DFT results

| compound | symmetry | system | theory | cell volume per atom [Å^3/atom] | measured |
|---|---|---|---|---|---|
| Pb2Be4S3Se3 | P3m1 | - | DFT (r2SCAN) | 21.2 | - |
| ordered In0.25Al0.75N | No. 38 | - | PET-OMat-S (machine-learned potential) | 11.9 | - |
| BaB2HfO6 | R-3 | +1% uniaxial strain along [11-20] | DFT (PBEsol) | 12.9 | unstrained BaB2HfO6 (R3c): volume 13.00 Å³/atom (295 K, diffraction) |
| lead cadmium tin sulfide (PbCdSnS3) | No. 156 | - | DFT (r2SCAN) | 23.8 | - |
| scandium oxysulphide (Sc2O2S) | No. 164 | - | vdW-DF-cx | 13.4 | Sc2O2S (P63/mmc): volume 13.43 Å³/atom (diffraction) |
| indium(II) telluride (InTe) | No. 225 | - | DFT (r2SCAN) | 30.2 | volume 29.22 Å³/atom (diffraction) |
| barium zinc phosphide (Ba3Zn2P4) | No. 12 | - | DFT (PBEsol) | 24.8 | - |
| Li2YInSeS3 | Pm | - | AM05 | 19.9 | - |
| Ti3RuCN3 | No. 160 | - | DFT (PBEsol) | 9.7 | - |
| hafnium zirconium arsenide (Hf2Zr2As) | No. 164 | - | rMS-RPBEl | 22.1 | - |
| copper magnesium arsenide (CuMgAs) | No. 186 | - | hybrid DFT (HSE06) | 19.7 | CuMgAs (P4/nmm): volume 16.31 Å³/atom (diffraction) |
| scandium zinc gallium oxide (ScZn3GaO6) | No. 160 | - | r2SCAN+D3(BJ) | 11.4 | - |
| ordered Ga0.6Al0.4N | No. 44 | - | DFT (PBEsol) | 11.0 | - |
| Ti-Ta-Sn compound Ti3TaSn2 | No. 164 | - | PET-MAD-S 1.6 (machine-learned potential) | 18.1 | - |
| M'-yttrium orthotantalate | No. 13 | - | DFT (PBEsol) | 12.1 | volume 12.21 Å³/atom (diffraction) |
| ordered In0.8Al0.2As | No. 160 | - | PET-OMAD-S (machine-learned potential) | 27.1 | - |